We ran r²SCAN on orthorhombic K3InP2 (Ibam, orthorhombic) and found that its cell volume per atom is 32 Å3/atom. When monoclinic Sr8Rh16B16O (C2, monoclinic) (NSP calculation) is calculated with r²SCAN, the cell volume per atom is 15 Å3/atom. We ran r²SCAN on tetragonal Ba2IrO4 (I4/mmm, tetragonal) and found that its cell volume per atom is 15 Å3/atom. When hexagonal Th5Pb3Ge (P63/mcm, hexagonal) is calculated with r²SCAN, the cell volume per atom is 30 Å3/atom. When cubic CaIn2O4 (Fd-3m, cubic) is calculated with r²SCAN, the cell volume per atom is 14 Å3/atom. We ran r2SCAN+rVV10 on Sc5SeS4 (R-3m) and found that its cell volume per atom is 18 Å3/atom. We ran r²SCAN on orthorhombic Ba2Pd5Sn3 (Ibam, orthorhombic) and found that its cell volume per atom is 24 Å3/atom. When orthorhombic Sc5Ge4 (Cmce, orthorhombic) is calculated with r²SCAN, the cell volume per atom is 20 Å3/atom. We ran r²SCAN on orthorhombic Rb2NiAuO4 (Amm2, orthorhombic) and found that its cell volume per atom is 21 Å3/atom. When Y15CoSe16S16 (P1) is calculated with r²SCAN, the cell volume per atom is 24 Å3/atom. When tetragonal ReGa3 (P42/mnm, tetragonal) is calculated with r2SCAN+rVV10, the cell volume per atom is 18 Å3/atom. When AlAs is calculated with r2SCANh, the cell volume per atom is 23 Å3/atom. In the lab, AlAs (F-43m) shows a volume of 22.67 Å³/atom (diffraction). We ran r²SCAN on half-Heusler CuCdSb and found that its cell volume per atom is 21 Å3/atom. We ran r2SCAN+rVV10 on monoclinic Ba3In4Bi4 (C2/m, monoclinic) and found that its cell volume per atom is 38 Å3/atom. When ZnO2 (Pa-3) is calculated with r²SCAN, the cell volume per atom is 10 Å3/atom. When DyCrO3 (Pnma) is calculated with r²SCAN, the cell volume per atom is 11 Å3/atom. As measured, DyCrO3 (Pnma) has a volume of 11.01 Å³/atom (diffraction). When rhombohedral Li2Co3NbO8 (R-3m, rhombohedral) is calculated with r2SCAN+rVV10, the cell volume per atom is 10 Å3/atom. We ran r²SCAN on V64Al31SnC32 (P-6m2) and found that its cell volume per atom is 12 Å3/atom. When monoclinic In5Te6 (C2/m, monoclinic) is calculated with r2SCAN+rVV10, the cell volume per atom is 30 Å3/atom. We ran r²SCAN on Sr2Ti3Nb4O18 (P21/c) and found that its cell volume per atom is 12 Å3/atom. We ran r²SCAN on orthorhombic Sr2PdGe (Amm2, orthorhombic) and found that its cell volume per atom is 29 Å3/atom. We ran optB86b-vdW on (NO2)SbF6 (Cmmm) and found that its cell volume per atom is 14 Å3/atom. We ran r2SCAN+rVV10 on ScTi2N2 (Immm) and found that its cell volume per atom is 12 Å3/atom. When monoclinic Pb5O4(SO4) (P21/c, monoclinic) is calculated with HSE, the cell volume per atom is 19 Å3/atom. Experimentally, it has a volume of 17.52 Å³/atom (diffraction). When rhombohedral UCo5 (R-3m, rhombohedral) (NSP calculation) is calculated with r²SCAN, the cell volume per atom is 12 Å3/atom. In the lab, UCo5 (R-3m) shows a volume of 13.32 Å³/atom (diffraction). When Nb3W5 (Im-3m) is calculated with r²SCAN, the cell volume per atom is 17 Å3/atom. When rhombohedral As4S3 (R-3m, rhombohedral) is calculated with r2SCAN+rVV10, the cell volume per atom is 22 Å3/atom. In experiments on As4S3 (Pnma), the volume is 26.28 Å³/atom (diffraction). We ran r2SCAN+U on Mn3O2F4 (P42/mnm) and found that its cell volume per atom is 12 Å3/atom. When monoclinic Sc6Te3Se2 (C2/m, monoclinic) is calculated with r²SCAN, the cell volume per atom is 24 Å3/atom. When orthorhombic Sr24HfGe7O40 (Imm2, orthorhombic) is calculated with r2SCANh, the cell volume per atom is 15 Å3/atom. We ran r²SCAN on Zr2Ge3 (Immm) and found that its cell volume per atom is 19 Å3/atom. When tetragonal ScAl2Si (P4/mmm, tetragonal) is calculated with r²SCAN, the cell volume per atom is 16 Å3/atom.